Within HSE06, tetragonal Ta$_4$Fe$_2$NiPtSn$_4$ in I$\bar{4}$, tetragonal is found to have a theoretical smallest direct gap of 1.554 eV, a polycrystalline shear modulus in the Voigt-Reuss-Hill approximation of 88.92 GPa, a VRH-averaged elastic modulus E of 229.7 GPa, a single-crystal elastic constant C11 of 313.8 GPa, a single-crystal elastic constant C12 of 118.2 GPa and a single-crystal elastic constant C13 of 116.7 GPa.
orthorhombic SnGe$_2$O$_4$ in Pmc2$_1$, orthorhombic was studied in MACE-MPA-0 (machine-learned potential), where its minimum optical phonon frequency ω$_{min}$ at the Γ point (imaginary modes negative) equals 50.33 cm⁻¹.
tetragonal Ni$_2$AuZn in P4/mmm, tetragonal (external pressure of 2.5 GPa) was studied in PBEsol, where its total magnetic moment per atom equals 0.12 μ_B/atom.
cubic Hf$_2$Co$_6$C in Fm$\bar{3}$m, cubic (ferromagnetic (111) planes stacked antiferromagnetically) was studied in r2SCAN, where its total magnetic moment per atom equals 0.00 μ_B/atom.
Within OFR2, tetragonal NpRh$_2$Si$_2$ in I4/mmm, tetragonal is found to have a total magnetic moment per atom of 0.82 μ_B/atom.
monoclinic Sc$_6$SnGeS$_4$ in C2/m, monoclinic was studied in HISS, where its theoretical E$_g$ equals 0.00 eV.
Within r2SCAN, tetragonal LuAsSb in P4/nmm, tetragonal is found to have a mean atomic volume of 24.2 Å3/atom.
orthorhombic MnNi in Cmmm, orthorhombic was studied in r2SCAN, where its density of states within about 0.2 eV of the Fermi energy equals 0.803 states/eV per atom, its spin polarization near the Fermi level equals -5.32 % and its largest local magnetic moment (spin contribution) equals 3.369 μ_B.
HfPo in F-43m was studied in PBEsol, where its mean atomic volume equals 35.4 Å3/atom. Experimentally, HfPo (P63/mmc) has a volume of 23.95 Å³/atom (diffraction).
tetragonal CoPtNi$_2$Si$_4$ in I4mm, tetragonal (ordered I4mm structure with 20% unlike-atom pairs) was studied in PBEsol (remark: doubtful: it relaxed to a cell whose proportions differ from the given one's by over 8%), where its mean atomic volume equals 11.9 Å3/atom.
Within HISS, orthorhombic HfTi$_2$Ga$_4$ in Immm, orthorhombic (external pressure of 16 GPa) is found to have a theoretical E$_g$ of 0.00 eV.
CrOsCo4Al2 in R-3m was studied in AM05 (remark: doubtful: it includes the strain energy of another functional's geometry), where its ΔH$_f$ equals -0.13 eV atom⁻¹.
tetragonal ordered AlAs$_{0.8}$P$_{0.2}$ in I$\bar{4}$, tetragonal was studied in GFN1-xTB (tight binding), where its minimum optical phonon frequency ω$_{min}$ at the Γ point (imaginary modes negative) equals 88.58 cm⁻¹.
Within r2SCAN, Zr6CSb in R-3 is found to have a lattice constant a of 8.716 Å, a c-axis length of 7.661 Å, a density of 6.733 g cm⁻³ and an average nearest-neighbor distance ⟨d$_{NN}$⟩ of 2.373 Å.
Within PBEsol, orthorhombic Li$_{12}$As$_2$BiP in Imm2, orthorhombic (remark: doubtful: the gap is so narrow that the bands may be inverted) is found to have an electron band mass of 0.28 m0.
monoclinic CuGaOS in P2$_1$/c, monoclinic was studied in LDA+U, where its theoretical smallest direct gap equals 0.492 eV.
orthorhombic NbAu$_2$ in Immm, orthorhombic was studied in TM, where its density of states within about 0.2 eV of the Fermi energy equals 0.512 states/eV per atom and its average Fermi velocity equals 4.138 10⁵ m/s.
PtCuGaAl in F-43m was studied in r2SCAN, where its ΔH$_f$ equals -0.49 eV atom⁻¹.
Within HSE06, Sn4Ge4SeSTe6 in P-1 is found to have a theoretical smallest direct gap of 0.434 eV.
Within PET-MAD-S 1.6 (machine-learned potential), hexagonal HfTiAsB in P6$_3$mc, hexagonal is found to have a ΔH$_f$ of -0.90 eV atom⁻¹.
tetragonal La$_2$Er$_2$In$_2$O in I4/mmm, tetragonal was studied in HSEsol, where its mean atomic volume equals 26.3 Å3/atom.
Within r2SCAN, monoclinic NbTe$_2$ in C2/m, monoclinic (+4.5% (010) biaxial strain) is found to have a lattice constant a of 15.73 Å, a length of lattice vector b of 3.634 Å, a c-axis length of 10.04 Å, a density of 6.505 g cm⁻³, an average nearest-neighbor distance ⟨d$_{NN}$⟩ of 2.761 Å and a smallest first-neighbour distance of tellurium of 2.696 Å. In experiments on NbTe2 (C2/m), a = 19.436, b = 3.645, c = 9.327 Å (single crystal, 295 K, single-crystal XRD, on the paper's own axes). In experiments on unstrained NbTe2 (C2/m), the density is 7.6 g/cm³.
Within PBEsol, rhombohedral Cd$_3$Hg$_2$STe$_4$ in R3m, rhombohedral is found to have a polycrystalline shear modulus in the Voigt-Reuss-Hill approximation of 13.92 GPa, a VRH-averaged elastic modulus E of 37.74 GPa, a single-crystal elastic constant C11 of 66.23 GPa, a single-crystal elastic constant C12 of 34.31 GPa, a single-crystal elastic constant C13 of 30.05 GPa and a single-crystal elastic constant C33 of 71.50 GPa.
Ti6Fe5Al in Immm was studied in SevenNet-0 (machine-learned potential), where its incompressibility equals 181 GPa.